Compound & Symmetry & Case & lab value & Theory & Remark & Result \\
\hline
sodium lithium carbide Na5LiC6 & Imm2 & (010) face, 18.2 Å thick film & - & PET-OMat-S (machine-learned potential) & - & surface energy γ 0.40 J m⁻² \\
zinc indium aluminum oxide Zn2InAl3O8 & P1 & neutral O vacancy (V_{O}) (site 8 of 8), 28-atom host supercell & - & HSE06@PBE & - & calculated width of the largest electronic gap close to E_F 2.873 eV; calculated energy separation between the highest filled and lowest empty states 2.873 eV \\
rutile germania(100) surface & - & 9.0 Å thick film & - & rigid-ion Morse (force field) & - & surface energy γ 2.10 J m⁻² \\
WSSe & R3m & sheet, 1 layer & WSSe (alloy, P63/mmc): optical gap 1.77 eV (1 layer, micro-photoluminescence peak) & r²SCAN+rVV10 & - & calculated minimum direct band gap 1.939 eV \\
intermetallic PdPtSn8 & C222 & - & - & PET-OMat-S (machine-learned potential) & - & cell volume per atom 24.9 A^3/atom \\
sodium lanthanum cadmium phosphide NaLaCd4P4 & P2/m & (100) face, 14.0 Å thick film & - & LDA & - & VBM depth below vacuum 4.55 eV \\
intermetallic PbTi3 & P63/mmc & - & - & LDA & - & lattice parameter along the a axis 5.843 angstrom; lattice parameter c 4.698 angstrom; ρ 8.389 g/cc; mean NN distance 2.843 angstrom; minimum atomic pair distance r_min 2.817 angstrom \\
infinite-layer CaCuO2 & - & Na at the Ca position (Na_{Ca}), 1 out of 8 & - & GGA-PBEsol & - & near-Fermi-level density of states (DOS, window half-width ≈ 0.4 eV) 0.231 states/eV per atom \\
beta-cobalt(110) surface & - & 11.0 Å thick film & Co (fcc, Fm-3m): work function 5 eV & GGA-PBE & - & work function φ 4.45 eV \\
barium yttrium arsenide BaYAs & I4/mmm & (100) face, 6.7 Å thick film & - & PET-OMat-S (machine-learned potential) & - & surface energy γ 0.12 J m⁻² \\
AuCu2AsS4 & P-42m & - & - & PET-OMat-S (machine-learned potential) & - & E_form -0.08 eV per atom \\
intermetallic TiWAl6 & C2/m & Sn at the Al position (Sn_{Al}) (next to 8 Al, 1 Ti and 3 W), 1 out of 18 & - & BLYP & doubtful: it includes the strain energy of another functional's geometry & substitutional energy 1.89 eV \\